First-principles data

Al$_6$TeO$_{12}$ (space group R$\bar{3}$)
functional: SevenNet-l3i5 (machine-learned potential)
shear modulus (Hill average): 103.0 GPa
Young's modulus (Hill average): 263.6 GPa
elastic constant C11: 335.6 GPa
elastic constant C12: 113.1 GPa
elastic constant C13: 148.0 GPa
elastic constant C33: 302.6 GPa

In$_4$Ca$_2$S$_7$O (space group R3m)
functional: PBEsol
bulk modulus: 66 GPa

GaAlSc$_2$N$_4$ (space group C2/m)
functional: r²SCAN+SOC
remark: doubtful
electron effective mass: 0.46 m_e

CdSe (space group R3m), ε_[1$\bar{1}$00] = -2%, uniaxial
functional: HSE06
volume: 29 Å³/atom
expt.: unstrained CdSe (P63mc): volume = 28.05 Å³/atom (diffraction)

Rh2CdGa3 (space group Fmmm)
functional: PET-MAD-S 1.6 (machine-learned potential)
bulk modulus: 112 GPa

MoP$_2$ (space group C2/m), at 6 GPa
functional: r2SCAN
calculated band gap: 0.0 eV
expt.: MoP2 (orthorhombic Cmc21) at ambient pressure: band gap = 0 eV (metallic, no gap)

CaAs$_2$O$_6$ (space group C2/m)
functional: PET-MAD-S 1.6 (machine-learned potential)
shear modulus (Hill average): 27.03 GPa
Young's modulus (Hill average): 64.60 GPa
Poisson's ratio (Hill average): 0.195
longitudinal speed of sound in a polycrystal: 4.437 km/s
transverse speed of sound in a polycrystal: 2.731 km/s
elastic Debye temperature: 367.4 K

TiCu$_2$Sr$_2$Se$_5$ (space group C2/m)
functional: MACE-MPA-0 (machine-learned potential)
lowest optical phonon at the zone centre (negative if imaginary): -78.95 cm⁻¹